First-principles data

Formula, Symmetry, System, Functional, Remark, Result, experiment
TiNiPd₂, P4/mmm, under 3 GPa pressure, EAM (force field), -, average volume per atom 14.5 A^3/atom, -
rhombohedral elemental bismuth, R-3m, -1.6% (11-20) biaxial strain, DFT-HSE06, -, calculated energy gap 0.00 eV, "unstrained Bi (R-3m): smallest direct gap 0.01 eV (0 K, L-point gap of a semimetal, indirect band overlap)"
hafnium(IV) sulfide (HfS₂), Pbca, -, DFT-r2SCAN, -, "density ρ 6.834 g/cm^3; mean distance to the closest neighbouring atom 2.531 angstrom; cell length a 6.155 angstrom; unit cell dimension b 11.99 angstrom; c-axis lattice parameter 6.391 angstrom; ⟨dNN⟩ (Hf site, 7-fold coordination) 2.611 angstrom", "HfS2 (hexagonal, P-3m1): density 6 g/cm³"
MgZn₃S₂Se₂, Cmm2, -, DFT-HSE06, -, calculated energy gap 2.94 eV, -
Lu₂BiSbO₈, C2, -, DFT-r2SCAN, -, E_form -2.36 eV per atom, -
CuAl₅, Pmmm, -, PET-OMAD-S (machine-learned potential), without LO-TO splitting, highest Γ-point phonon frequency 325 cm⁻¹, -
LiH₃S₂, C2/m, -, rVV10, -, average volume per atom 16.4 A^3/atom, -
Nb7Au, P4/mmm, -, DFT-PBEsol, "doubtful: the average over energy may be far from the value at the Fermi level itself, and can even change the other way", "near-Fermi-level density of states (DOS, window half-width ≈ 0.2 eV) 0.885 states/eV per atom", -
Sc₃C, P6₃/mcm, cell parameters taken from Sc₃O, DFT-HSE06, -, calculated energy gap 0.00 eV, -
SO2, P212121, at 2 GPa, r²SCAN+D3(BJ)-ATM, -, average volume per atom 15.1 A^3/atom, "SO2 (Aea2) at ambient pressure: volume 18.45 Å³/atom (143 K, diffraction)"
BaMg2Sb2, I4/mmm, -, PET-OMat-S+D3(BJ) (machine-learned potential), -, average volume per atom 29.8 A^3/atom, BaMg2Sb2 (P-3m1): volume 31.92 Å³/atom (diffraction)
HfZr₂Ga₃Al₆, Fmmm, -, DFT-r2SCAN, -, E_form -0.51 eV per atom, -
AgHfNbO₅, C2/c, -, DFT-r2SCAN, doubtful, hole effective mass (harmonic mean over directions) 3.967 mₑ, -
Pb₃ZnSn₂Te₆, Amm2, -, DFT-PBEsol, -, lowest Γ-point phonon frequency excluding acoustic modes (imaginary reported as negative) -87.44 cm⁻¹, -
Li₆PO₅I, F-43m, cell parameters taken from Li₆PO₅Br, DFT-HSE06, -, calculated direct band gap 7.286 eV, -
SrCuYSe₃, P2₁/m, -, DFT-PBEsol, without LO-TO splitting, highest Γ-point phonon frequency 209 cm⁻¹, -
CuSiAsS, R3m, -, TASK, -, hole effective mass (harmonic mean over directions) 0.452 mₑ, -
beta-cristobalite silicon(IV) oxide, I-42d, uniaxial strain ε = +1% along [110], mBEEF, -, average volume per atom 15.4 A^3/atom, unstrained SiO2 (P3221): volume 13.03 Å³/atom (diffraction)
W₂Nb₂GeSi₇, P4mm, -, r²SCAN+SOC, -, "near-Fermi-level density of states (DOS, window half-width ≈ 0.4 eV) 0.234 states/eV per atom", -
TiSiO4, P2/c, -, DFT-r2SCAN, -, E_form -3.05 eV per atom, -
Ti₄S₅O, C2, -, AM05+U, doubtful: it includes the strain energy of another functional's geometry, mixing energy relative to Ti₂O₃ and Ti₂S₃ in the Immm structure 85.15 meV/atom, -
Li₂AuCuTe₂, P-6m2, -, DFT-HSE06, -, calculated energy gap 0.00 eV, -
K₂GaF₅, P4/mmm, -, DFT-HSE06, -, E_form -2.91 eV per atom, -
Ba₂TiTaO₆, P4/mmm, cell parameters taken from Ba₂AlTaO₆, DFT (LDA), -, calculated energy gap 0.00 eV, -
manganese aluminium boride MAB phase, -, -, DFT-r2SCAN, -, E_form -0.36 eV per atom, -
InZnAs₂, P2/m, -, DFT (LDA), -, "near-Fermi-level density of states (DOS, window half-width ≈ 0.2 eV) 0.390 states/eV per atom; average Fermi velocity 7.915 10⁵ m/s", -
Ge2Sn4Se5Te, P3m1, "-1.5% biaxial strain in the (11-20) plane, other dimensions held", N12, -, calculated direct band gap 0.271 eV, -
Ti₂Mo₂S₅Te₃, P3m1, uniaxial strain ε = +1.5% along [1-100], r²SCAN+D3(BJ)-ATM, -, average volume per atom 21.6 A^3/atom, -
strontium metatantalate (SrTa₂O₆), P4/mmm, -, DFT-r2SCAN, doubtful: two programs disagree under PBEsol, lattice thermal conductivity parallel to c (300 K) 5.813 W/m-K, -
NaClF, I4/mmm, -, HSE06+BSE, -, binding energy of the first direct exciton 3.034 eV, -
lead monotelluride (PbTe), P6₃/mmc, "+2.4% equibiaxial strain in (11-20), other strain components zero", GFN1-xTB (tight binding), without LO-TO splitting, highest Γ-point phonon frequency 152 cm⁻¹, "unstrained PbTe (Fm-3m): highest zone-centre phonon 31.7 cm⁻¹ (a transverse optical mode, at 300 K)"
SrAg₂P₂, I4/mmm, -, DFT-HSE06, -, "near-Fermi-level density of states (DOS, window half-width ≈ 0.2 eV) 0.210 states/eV per atom", -